| crystal | space group | theory | result | observed |
|---|---|---|---|---|
| m-lanthanum vanadate | - | AM05 | atomic volume 13.8 Å3/atom | volume = 13.91 Å³/atom (diffraction) |
| orthorhombic Dy₄GaSbS₉ | Aea2 | HSEsol | atomic volume 21.1 Å3/atom | volume = 21.73 Å³/atom (293 K, diffraction) |
| marcasite-type ruthenium diarsenide | Pnnm | revTPSS | atomic volume 16.6 Å3/atom | volume = 16.61 Å³/atom (diffraction) |
| triclinic AgBiP₂S₆ | P1̄ | PBEsol | heat of formation -0.29 eV atom⁻¹ | - |